Calculated properties

formula & space group & method & remark & calculated energy band gap [eV] & experiment \\
\hline
InV$_{2}$O$_{6}$ & C2/m, No. 12 & hybrid DFT (HSE06) & - & 2.51 & - \\
Na$_{4}$MgSi$_{2}$Se$_{6}$ & C2, No. 5 & DFT (r2SCAN) & - & 3.30 & band gap 2.85 eV (UV-vis-NIR diffuse reflectance) \\
CaSnF$_{6}$ & R-3, No. 148 & hybrid DFT (HSE06) & - & 8.12 & - \\
CsSc(SeO3)2 & P63 & hybrid DFT (HSE06) & - & 5.84 & CsSc(SeO3)2 (Pnma): optical gap 5.2 eV (298 K, UV-vis diffuse reflectance) \\
KGaSi$_{2}$S$_{6}$ & P1, No. 1 & hybrid DFT (HSE06) & - & 4.41 & - \\
lithium niobate-type iron titanium trioxide & - & hybrid DFT (HSE06) & - & 2.37 & - \\
UCo$_{3}$ & R-3m, No. 166 & DFT (r2SCAN) & - & 0.00 & - \\
Bi$_{16}$Sc$_{15}$NbO$_{48}$ & P1, No. 1 & hybrid DFT (HSE06) & - & 1.37 & - \\
Au$_{2}$In$_{2}$TeS$_{3}$ & C2, No. 5 & hybrid DFT (HSE06) & - & 1.71 & - \\
SrLa2O4 & Fd-3m & hybrid DFT (HSE06) & - & 5.16 & - \\
stillwellite-type LBGO & P3$_{1}$, No. 144 & hybrid DFT (HSE06) & - & 6.13 & - \\
LuBi$_{8}$In$_{7}$O$_{24}$ & P1, No. 1 & r2SCANh & - & 4.18 & - \\
AuCd$_{2}$ & Fm-3m, No. 225 & DFT (r2SCAN) & - & 0.00 & - \\
Gd$_{2}$PI$_{2}$ & P-3m1, No. 164 & hybrid DFT (HSE06) & - & 0.00 & - \\
LaLuO$_{2}$ & R-3m, No. 166 & hybrid DFT (HSE06) & - & 0.00 & - \\
In$_{2}$Se$_{5}$ & C2/m, No. 12 & hybrid DFT (HSE06) & - & 1.53 & - \\
Ge$_{19}$Sb$_{4}$I$_{4}$ & P-43n, No. 218 & HSEsol & - & 1.75 & Ge19Sb4I4 (phase not stated): band gap 1.16 eV (298 K) \\
C$_{2}$N$_{2}$Se & Cmce, No. 64 & hybrid DFT (HSE06) & - & 4.84 & - \\
MgSnBi2 & I-42d & hybrid DFT (HSE06) & - & 0.00 & - \\
Cu2ZnSnSe2S2 & Fmm2 & HSE06 with spin-orbit coupling & - & 0.81 & - \\
Nd$_{2}$Zn$_{2}$Te & R-3m, No. 166 & DFT (r2SCAN) & 4f levels left out & 0.00 & - \\
Ag$_{2}$CuAsO$_{4}$ & P1, No. 1 & DD-r2SCANH with spin-orbit coupling & - & 1.29 & - \\
Y$_{2}$O$_{2}$(O$_{2}$) & C2/m, No. 12 & DD-r2SCANH with spin-orbit coupling & - & 6.92 & - \\
CdBe$_{4}$Te$_{5}$ & I-4m2, No. 119 & hybrid DFT (HSE06) & - & 2.50 & - \\
Tl2PbHfSe4 & C2/c & HSE06 with spin-orbit coupling & - & 0.74 & - \\
InSbS$_{3}$ & Cmc2$_{1}$, No. 36 & DD-RSH-CAM with spin-orbit coupling & - & 1.10 & - \\
LiInS$_{2}$ (lithium indium disulfide) & P3m1, No. 156 & HSE06 with spin-orbit coupling & - & 3.21 & LiInS2 (Pna21): band gap 3.59 eV (298 K) \\
PbCN$_{2}$ (lead carbodiimide) & Pnma, No. 62 & hybrid DFT (HSE06) & - & 2.50 & - \\
Ca3V2O7 & Cmc21 & DFT (r2SCAN) & - & 0.18 & - \\
MgCd2Se3 & Imm2 & an optimally tuned hybrid with spin-orbit coupling & - & 2.67 & - \\
MnB$_{12}$S$_{11}$O$_{54}$ & P1, No. 1 & hybrid DFT (HSE06) & - & 2.53 & - \\
Ag$_{2}$HgGeS$_{4}$ & Pc, No. 7 & r2SCAN+rVV10 & - & 0.86 & - \\